Simulation summary

We ran r2SCAN on spinel Y<sub>2</sub>CdSe<sub>4</sub> and found that its volume is 28.8 Å³/atom. We ran r2SCAN on monoclinic LaSm<sub>3</sub>Bi<sub>8</sub>O<sub>18</sub> (P2) (remark: 4f moments left out) and found that its net moment is 0.00 μB/atom. We ran PET-MAD on the (001) surface of orthorhombic YIrGe<sub>2</sub> (Immm) and found that its adsorption energy of whole CH4 by a learned potential, which relaxed the structures is -0.42 eV. When the (112) surface of tetragonal LaPdGe (I4<sub>1</sub>md) is calculated with r2SCAN, the surface energy is 1.01 J/m2. We ran PBE on cubic CrCo<sub>3</sub> (Pm-3m) (no spin) and found that its energy of formation is 0.06 eV/atom. When polar HfO<sub>2</sub> with an O<sub>3c</sub> vacancy next to Si (Δμ(O) = −2 eV) is calculated with VASP (PBEsol, Makov-Payne), the optical depth of the first electron is 2.65 eV, the correlation energy U is -0.492 eV and the binding energy is 1.06 eV. We ran HSE06 on orthorhombic CsLi<sub>2</sub>H<sub>3</sub> (Cmcm) and found that its theoretical band gap is 4.50 eV. We ran PBEsol on tetragonal NbO(PO<sub>4</sub>) (P4/nmm) and found that its net moment is 0.00 μB/atom. When triclinic Rb<sub>2</sub>K<sub>2</sub>In<sub>2</sub>O<sub>3</sub> (P-1) is calculated with optB86b-vdW, the volume is 24.6 Å³/atom. We ran DD-RSH-CAM with spin-orbit coupling on trigonal ordered Hg<sub>0.5</sub>Zn<sub>0.5</sub>Se<sub>0.5</sub>S<sub>0.5</sub> (P3m1) and found that its theoretical excess of the least direct gap over the band gap by DD-RSH-CAM is 0.00 eV. We ran our DFT code (PBEsol) on SiO2: α-quartz with 1 Al, 1 N and 1 H added, and 2 O and 1 Si removed, in charge state +2, structure 86d9e9 and found that its energy from the start is -0.45 eV. When the (112) surface of tetragonal ErPt<sub>2</sub>Si<sub>2</sub> (I4/mmm) is calculated with r2SCAN, the surface energy is 1.29 J/m2. When triclinic Rb<sub>10</sub>Cd<sub>2</sub>O<sub>7</sub> (P-1) is calculated with r2SCAN, the density is 4.07 g/cm³, the energy above competing phases is 33 meV/atom and the cohesive energy is 2.71 eV/atom. When BiCoO3 (Pnma) is calculated with r2SCAN+U, the largest atomic moment is 2.90 μB, the magnetisation is 0.00 T and the lead of parallel spins over the best other order is -40 meV per magnetic atom. In the lab, BiCoO3 (tetragonal, P4mm) shows an ordered moment of 2.93 μB (for Co, 300 K). We ran PBE on the (001) surface of BaPtCd (Pnma) and found that its work function is 2.27 eV. We ran r2SCAN on Cu3PS4 (P-43m) and found that its volume is 17.2 Å³/atom. Experimentally, Cu3PS4 (Pmn21) has a volume of 17.52 Å³/atom (diffraction).